{"compound": "tetragonal Ca2Ge4IrNi3", "space_group": "P-4m2, no. 115", "method": "r2SCAN", "real part of the relative permittivity at 633 nm": -7.0, "ε″(633 nm)": 14}
{"compound": "monoclinic LiN2Ta", "space_group": "C2/c, no. 15", "method": "r2SCAN", "hole effective mass at 2° from the c axis [m0]": 0.73, "b-axis hole effective mass [m0]": 0.88, "valence-band hole effective mass at an angle of 2° to the reciprocal axis a* [m0]": 1.3}
{"compound": "rhombohedral Au3Sb2", "space_group": "R-3m, no. 166", "method": "r2SCAN", "plasma frequency ω_p [eV]": 7.72, "rms band velocity at the Fermi level [×10⁵ m/s]": 11.1, "figure of merit ρ_0λ [×10⁻¹⁶ Ω m²]": 9.57, "lowest free-carrier plasma energy [eV]": 6.95, "ħω_p (max) [eV]": 8.08, "ρλ along the most favorable axis [×10⁻¹⁶ Ω m²]": 8.97}
{"compound": "orpiment (As2S3)", "space_group": "P21/c", "method": "r2SCAN+rVV10 shifted to the HSE06 gap", "long-wavelength refractive index": 2.69, "electronic dielectric constant": 7.21, "optical constant n at 589 nm": 2.90, "zero-frequency electronic birefringence Δn(0)": 0.344, "birefringence (λ = 589 nm)": 0.417, "Abbe value": 9.4, "experimental value": "refractive index = 3.02 (at 671 nm, greatest principal value, principal index alpha in lithium light), electronic permittivity = 7.5, size of the birefringence = 0.62 (orpiment, at 589 nm)"}
{"compound": "monoclinic Cu2La2O5", "space_group": "Cc, no. 9", "method": "r2SCAN+U", "V/N [Å^3/atom]": 13.3, "experimental value": "Cu2La2O5 (Pbam): volume = 12.52 Å³/atom (296 K, diffraction)"}
{"compound": "orthorhombic CoO7Sr3Ta", "space_group": "Fmm2, no. 42", "method": "r2SCAN+U", "net magnetization [μB per atom]": 0.00}
{"compound": "orthorhombic Ag5Au2Zn", "space_group": "Pbam, no. 55", "method": "r2SCAN", "abs. cross section per particle volume (small sphere in water, 400–700 nm) [μm²/μm³]": 37, "abs. cross section per particle volume (small sphere in water, 700–1350 nm) [μm²/μm³]": 0.79}
{"compound": "tetragonal CrF6FeRb2", "space_group": "I4/mmm, no. 139", "method": "r2SCAN+U", "V/N [Å^3/atom]": 15.1}
{"compound": "rhombohedral C3Hf4Pd", "space_group": "R-3m, no. 166", "method": "r2SCAN", "(ρλ)_max (worst transport axis) [×10⁻¹⁶ Ω m²]": 33.6}
{"compound": "TmAuGe", "space_group": "P63mc", "method": "r2SCAN", "density of states at the Fermi level [per eV per atom]": 0.099}
{"compound": "triclinic Cl8H2IRb", "space_group": "P-1, no. 2", "method": "r2SCAN+rVV10", "V/N [Å^3/atom]": 27.5}
{"compound": "CsRbGeTe3", "space_group": "C2/m", "method": "r2SCAN+rVV10", "electric field gradient (EFG) V_zz at cesium nuclei [×10²¹ V/m²]": 5.88, "asymmetry parameter of the electric field gradient at Cs": 0.11, "modulus of the cesium nuclear quadrupole coupling e²Qq/h [MHz]": 0.487, "highest nuclear quadrupole resonance frequency of cesium [MHz]": 0.104, "electric field gradient (EFG) V_zz at rubidium nuclei [×10²¹ V/m²]": 1.95, "asymmetry parameter of the electric field gradient at Rb": 0.08}
{"compound": "rhombohedral F6NiSn", "space_group": "R-3, no. 148", "method": "r2SCAN+U", "average Bader volume of Ni [Å³]": 8.7, "average Bader volume of Sn [Å³]": 9.2, "average Bader volume of F [Å³]": 14.3}
{"compound": "rhombohedral Br6InPb2Tl", "space_group": "R3, no. 146", "method": "r2SCAN+rVV10", "number of electrons in occupied 6s states per Tl atom": 2.0, "occupied Tl 6s band center relative to the valence band maximum [eV]": -3.88, "number of electrons in occupied 6p states per Tl atom": 0.8, "number of electrons in occupied 6s states per Pb atom": 2.0, "occupied Pb 6s band center relative to the valence band maximum [eV]": -6.89, "number of electrons in occupied 6p states per Pb atom": 1.4}
{"compound": "monoclinic Li2PuS4Tl2", "space_group": "C2/m, no. 12", "method": "r2SCAN", "electron density-of-states effective mass [m0]": 5.5, "effective density of states at the conduction band edge at 300 K [cm^-3]": 3.3e+20, "CB1–CB2 separation within the CBM spin channel [eV]": 0.03, "ΔE from CBM to opposite-spin CBM [eV]": 1.18, "effective hole mass [m0]": 1.1, "valence-band density-of-states effective mass [m0]": 0.85}
{"compound": "TaNb3(PO4)6", "space_group": "R3", "method": "HSE06", "calculated band gap E_g [eV]": 0.78}
{"compound": "trigonal BaO6TaTe", "space_group": "P-31c, no. 163", "method": "r2SCAN", "bulk modulus B [GPa]": 86}
{"compound": "orthorhombic BaLaPdSe3", "space_group": "Cmcm, no. 63", "method": "r2SCAN+rVV10", "electric field gradient (EFG) V_zz at barium nuclei [×10²¹ V/m²]": -2.71, "asymmetry parameter of the electric field gradient at Ba": 0.58, "modulus of the barium nuclear quadrupole coupling e²Qq/h [MHz]": 15.5, "highest nuclear quadrupole resonance frequency of barium [MHz]": 8.17, "electric field gradient (EFG) V_zz at lanthanum nuclei [×10²¹ V/m²]": 2.01, "asymmetry parameter of the electric field gradient at La": 0.17}
{"compound": "rhombohedral S8ZnZr4", "space_group": "R-3m, no. 166", "method": "r2SCAN", "unscreened plasma energy of the conduction electrons [eV]": 2.60, "lowest principal unscreened plasma frequency [eV]": 1.98, "position of the lowest plasmon resonance [eV]": 19.48, "fraction of incident sunlight absorbed by an opaque specimen [%]": 70, "T_lum (film thickness 10 nm) [%]": 62, "width of the energy range where the principal components of Re ε differ in sign [eV]": 0.00}
{"compound": "tetragonal OsTa6V", "space_group": "I4/mmm, no. 139", "method": "r2SCAN", "unscreened plasma energy of the conduction electrons [eV]": 5.66, "lowest principal unscreened plasma frequency [eV]": 4.43, "position of the lowest plasmon resonance [eV]": 22.58, "negative of the ratio of the real to the imaginary part of the permittivity at 633 nm": 0.03, "fraction of incident sunlight absorbed by an opaque specimen [%]": 38, "T_lum (film thickness 10 nm) [%]": 22}
{"compound": "rhombohedral K2Pd3Tl", "space_group": "R-3m, no. 166", "method": "r2SCAN", "real part of the relative permittivity at 633 nm": -0.53, "ε″(633 nm)": 14}
{"compound": "rhombohedral Cu3O6Rh", "space_group": "R3, no. 146", "method": "r2SCAN shifted to the HSE06 gap", "long-wavelength refractive index": 4.72, "electronic dielectric constant": 22.3, "optical constant n at 589 nm": 3.61, "zero-frequency electronic birefringence Δn(0)": 0.172, "birefringence (λ = 589 nm)": 0.768, "photon energy at which the direct absorption coefficient reaches 1 μm⁻¹ [eV]": 1.24}
{"compound": "orthorhombic B4Ca2CoIr2Rh2", "space_group": "Fmmm, no. 69", "method": "r2SCAN", "interband contribution to ε_2 at 3 eV": 12, "interband contribution to ε_2 at 5 eV": 7.3}
{"compound": "triclinic C16H14N2S3", "space_group": "P-1, no. 2", "method": "r2SCAN+rVV10", "V/N [Å^3/atom]": 10.5}